Simulation summary

According to r²SCAN, Ga4Te5S [Cm, No. 8] has a mean electronic dielectric constant ε∞ of 6.894 and a directionally averaged long-wavelength refractive index of 2.626.
At the DFT-LDA level, Pt6MoNb [P-6m2, No. 187] (remark: doubtful: it includes the strain energy of another functional's geometry) shows an energy of mixing ΔE_mix (reference states: MoPt3 and NbPt3, both in space group P63/mmc) of -2.401 meV/atom.
At the SevenNet-0+D3(BJ) (machine-learned potential) level, Bi3AsSe6 [R3m, No. 160] (+2% biaxial strain in the (0001) plane) shows a frequency of the lowest Γ-point optical mode (negative values denote imaginary frequencies) of -62.66 1/cm.
According to GGA-PBEsol, SnFe2Ni9 [Immm, No. 71] has a volume per atom of 11.2 Å³ per atom.
According to GGA-PBEsol, ZnMg2SSe2 [P3m1, No. 156] (on the lattice of Cd2ZnSSe2) (remark: without LO-TO splitting) has an ω_max(Γ) of 351 1/cm.
According to DFT-LDA, Mg2BC2 [I4/mmm, No. 139] has a DOS within ~0.2 eV of EF of 0.193 states/eV per atom.
At the DFT-LDA level, SnGe12Si3 [P3m1, No. 156] (+3% biaxial strain in the (0001) plane, other dimensions held) shows a theoretical bandgap energy of 0.00 eV.
According to GGA-PBEsol, CaRbCsClI3 [Imm2, No. 44] has a highest Γ-point phonon frequency of the simulation cell of 275.4 1/cm.
According to GGA-PBEsol, Ti4Mo3Pt [Pmmm] has an elastic Debye temperature θD of 343.6 K.
According to HSE, AlAg2NaF6 [R-3, No. 148] has an average electron effective mass of 0.53 m_0.
According to r2SCAN+D3(BJ)+SOC, monoclinic SiAs [C2/m, No. 12] (at 6 GPa) has a volume per atom of 19.7 Å³ per atom.
According to r²SCAN, ZnLa2BaTe5 [I4/mcm, No. 140] (remark: doubtful) has a mean electronic dielectric constant ε∞ of 8.969 and a directionally averaged long-wavelength refractive index of 2.995.
At the HSE level, GaCuCl4 [I-4, No. 82] (-2% biaxial strain in the (001) plane) shows a theoretical smallest direct gap of 3.876 eV.
At the HSE level, HgBr3 [C2, No. 5] (remark: doubtful: it relaxed to a cell whose proportions differ from the given one's by over 8%) shows a theoretical bandgap energy of 3.18 eV.
According to GGA-PBEsol, ZnAg3V2 [P4/mmm, No. 123] (on the lattice of V2Pt3Zn) has a DOS within ~0.2 eV of EF of 0.934 states/eV per atom, a directionally averaged bare plasma frequency of 5.462 eV, an ab-plane unscreened plasma frequency of 6.141 eV, a free-carrier plasma energy in the c direction of 3.753 eV, a ρ0λ averaged over transport directions of 7.611 10⁻¹⁶ Ω m² and a basal-plane resistivity scaling figure of merit (ρ0λ) of 5.898 10⁻¹⁶ Ω m².
According to r²SCAN, Ir6Hf3In2Mg [Immm, No. 71] has a volume per atom of 16.6 Å³ per atom.
At the RPA@r2SCAN level, HIrS2 [R3m, No. 160] shows a formation energy of -0.35 eV atom⁻¹.
At the GGA-PBEsol level, ZrBaN2 [I-42d, No. 122] shows a C13 of 72.36 GPa, a C33 of 75.10 GPa, a C44 of 37.27 GPa, a VRH Poisson's ratio of 0.353, a longitudinal sound velocity vl (polycrystalline) of 4.661 km/s and a shear sound speed (polycrystalline) of 2.224 km/s.
According to GGA-PBEsol, Cs2Na2HgP2 [R-3m] has an elastic Debye temperature θD of 113.2 K.
According to r2SCAN+D4, Cu2CaSiSe4 [I-42m, No. 121] (on the lattice of CaCu2SiS4) (remark: without LO-TO splitting) has an ω_max(Γ) of 492 1/cm.
According to GGA-PBEsol, TiZrSi2 [Amm2, No. 38] has a DOS within ~0.2 eV of EF of 0.326 states/eV per atom, an average Fermi velocity of 3.834 10⁵ m/s, a Voigt–Reuss–Hill shear modulus of 93.81 GPa, a VRH-averaged elastic modulus E of 233.2 GPa, a directionally averaged bare plasma frequency of 3.216 eV and a ρ0λ averaged over transport directions of 23.42 10⁻¹⁶ Ω m².
According to MEAM (force field), hexagonal close-packed Ti (-0.5% uniaxial strain along [11-20]) has a volume per atom of 17.6 Å³ per atom. As measured, unstrained Ti (P63/mmc) has a volume of 17.66 Å³/atom (diffraction).
At the HSE level, Zr3AgZn2 [P4/mmm] (+0.8% biaxial strain in the (001) plane) shows a DOS within ~0.2 eV of EF of 0.521 states/eV per atom, a strain energy of 0.907 meV/atom and a ⟨σ∥⟩ (tension positive) of 0.691 GPa.
According to HSE, AlZn2Ru4Ge [P4/mmm, No. 123] has a DOS within ~0.2 eV of EF of 0.843 states/eV per atom.
According to DSH, Cu2Mg2Ca3As4 [P-3m1, No. 164] has a theoretical bandgap energy of 1.05 eV.
According to PET-OMat-S (machine-learned potential), Ru2Si [P-62m, No. 189] has a volume per atom of 13.6 Å³ per atom.
At the HSE level, Sc3SeS2 [Cmcm, No. 63] shows a volume per atom of 18.7 Å³ per atom.
According to GGA-PBEsol, PtTa7 [I4/mmm, No. 139] (-1.5% uniaxial strain along [100], other dimensions held) has a DOS within ~0.2 eV of EF of 0.664 states/eV per atom, a strain energy of 4.341 meV/atom and a stress along the uniaxial loading direction (positive for tension) of -5.436 GPa.
At the r²SCAN level, Ag2Zn2In2TeSe5 [P1] shows a volume per atom of 27.1 Å³ per atom.
At the optB88-vdW level, PbTi2O5 [Pmmn] shows a theoretical bandgap energy of 2.20 eV.
According to r²SCAN, BiCaO3 [R3, No. 146] (at 15 GPa) has a length of lattice vector a of 5.758 Å, a lattice constant c of 13.62 Å, a mass density of 7.564 g/cm³, an average nearest-neighbor distance ⟨dNN⟩ of 2.120 Å, a min. O–1NN distance of 2.034 Å and a largest O–ligand distance in the first coordination shell of 2.277 Å.
At the LDA (VWN) level, CdPb2STe2 [P-3m1, No. 164] shows a theoretical smallest direct gap of 0.657 eV.